1. tetragonal Ta$_{5}$V (space group P4/mmm): HISS lowest zone-center optical phonon frequency (negative if imaginary) 25.16 cm⁻¹
2. rhombohedral Pd$_{5}$Sn (space group R32): PBEsol lowest zone-center optical phonon frequency (negative if imaginary) 75.65 cm⁻¹
3. NaLiCdTiO4 (space group I-4), -1.5% biaxial strain in the (001) plane: r2SCAN lowest zone-center optical phonon frequency (negative if imaginary) 136.5 cm⁻¹, mean electronic dielectric constant ε$_{∞}$ 3.372, mean long-wavelength refractive index 1.836, birefringence Δn (n$_{e}$ − n$_{o}$) 0.072
4. YSi2 (space group P6/mmm), +3.6% uniaxial strain along [1-100]: LDA lowest zone-center optical phonon frequency (negative if imaginary) 139.0 cm⁻¹
5. orthorhombic IrNiCu$_{2}$Al$_{4}$ (space group Pmmm): PBEsol lowest zone-center optical phonon frequency (negative if imaginary) 68.73 cm⁻¹
6. hexagonal BaTiAs$_{2}$ (space group P6$_{3}$/mmc), +1.2% biaxial strain in the (0001) plane: PBEsol lowest zone-center optical phonon frequency (negative if imaginary) 67.25 cm⁻¹
7. monoclinic VBiO$_{5}$ (space group C2/c), on the lattice of VSbO5: HISS lowest zone-center optical phonon frequency (negative if imaginary) -39.87 cm⁻¹
8. MgCdTeS (space group Pm): PBEsol lowest zone-center optical phonon frequency (negative if imaginary) 24.57 cm⁻¹
9. tetragonal Be$_{2}$CuAlTe$_{4}$ (space group I$\bar{4}$2m): PBEsol lowest zone-center optical phonon frequency (negative if imaginary) 74.57 cm⁻¹, mean electronic dielectric constant ε$_{∞}$ 8.662, mean long-wavelength refractive index 2.943, birefringence Δn (n$_{e}$ − n$_{o}$) 0.007
10. alpha-ZnP$_{2}$ (space group P4$_{3}$2$_{1}$2), -0.75% uniaxial strain along [001]: r2SCAN lowest zone-center optical phonon frequency (negative if imaginary) 60.20 cm⁻¹, mean electronic dielectric constant ε$_{∞}$ 9.021, mean long-wavelength refractive index 3.003; vs experiment: unstrained ZnP2 (P41212): refractive index = 3.115 (single crystal, at 632.8 nm, along c, 293 K)
11. orthorhombic ordered Si$_{0.5}$Ge$_{0.5}$ (space group Fmmm): r2SCAN lowest zone-center optical phonon frequency (negative if imaginary) 115.0 cm⁻¹
12. Ca2MgN2 (space group C2/m), +0.5% biaxial strain in the (001) plane: HSE06 lowest zone-center optical phonon frequency (negative if imaginary) 139.9 cm⁻¹
13. rhombohedral Al$_{4}$C$_{3}$ (space group R$\bar{3}$m), -1% uniaxial strain along [1-100]: r2SCAN lowest zone-center optical phonon frequency (negative if imaginary) 178.5 cm⁻¹, κ$_{l}$,avg (300 K) 29.98 W/mK, lattice thermal conductivity perpendicular to the c axis at room temperature 30.94 W/mK, lattice thermal conductivity κ$_{L}$ along c at room temperature 28.05 W/mK, isotopically pure lattice thermal conductivity κ$_{pure}$ at room temperature, averaged over x, y and z 30.03 W/mK
14. triclinic SrAg$_{2}$SiSSe$_{3}$ (space group P1): r2SCAN lowest zone-center optical phonon frequency (negative if imaginary) 41.48 cm⁻¹
15. hexagonal Ag$_{5}$Sn (space group P$\bar{6}$2m): HSE06 lowest zone-center optical phonon frequency (negative if imaginary) 63.29 cm⁻¹
16. Ba4MgAl (space group P4/mmm): r2SCAN lowest zone-center optical phonon frequency (negative if imaginary) 23.61 cm⁻¹
17. monoclinic Cs$_{2}$SrPb$_{2}$Se$_{4}$ (space group C2/m), -1% biaxial strain in the (001) plane: r2SCAN lowest zone-center optical phonon frequency (negative if imaginary) 27.41 cm⁻¹, mean electronic dielectric constant ε$_{∞}$ 5.446, mean long-wavelength refractive index 2.334
18. rhombohedral B$_{4}$AlN$_{2}$As$_{3}$ (space group R3m): r2SCAN lowest zone-center optical phonon frequency (negative if imaginary) -75.67 cm⁻¹
19. rhombohedral Ag$_{3}$AuO$_{2}$ (space group R$\bar{3}$m): PBEsol lowest zone-center optical phonon frequency (negative if imaginary) 35.42 cm⁻¹
20. tetragonal Ba$_{2}$Sr$_{2}$As$_{2}$O (space group I4/mmm): SevenNet-0 (machine-learned potential) lowest zone-center optical phonon frequency (negative if imaginary) 51.06 cm⁻¹
21. tetragonal Y$_{3}$Rh$_{2}$Ag (space group P4/mmm), +1.5% biaxial strain in the (001) plane, other dimensions held: PBEsol lowest zone-center optical phonon frequency (negative if imaginary) 54.74 cm⁻¹
22. Na2Ti2O5 (space group C2/m): r2SCAN lowest zone-center optical phonon frequency (negative if imaginary) -53.13 cm⁻¹, mean electronic dielectric constant ε$_{∞}$ 3.442, mean long-wavelength refractive index 1.855
23. trigonal La$_{2}$S$_{2}$Te (space group P$\bar{3}$m1): PBEsol lowest zone-center optical phonon frequency (negative if imaginary) 77.66 cm⁻¹, κ$_{l}$,avg (300 K) 4.795 W/mK, lattice thermal conductivity perpendicular to the c axis at room temperature 4.535 W/mK, lattice thermal conductivity κ$_{L}$ along c at room temperature 5.316 W/mK, isotopically pure lattice thermal conductivity κ$_{pure}$ at room temperature, averaged over x, y and z 4.863 W/mK
24. hcp Au: optB86b-vdW lowest zone-center optical phonon frequency (negative if imaginary) 41.93 cm⁻¹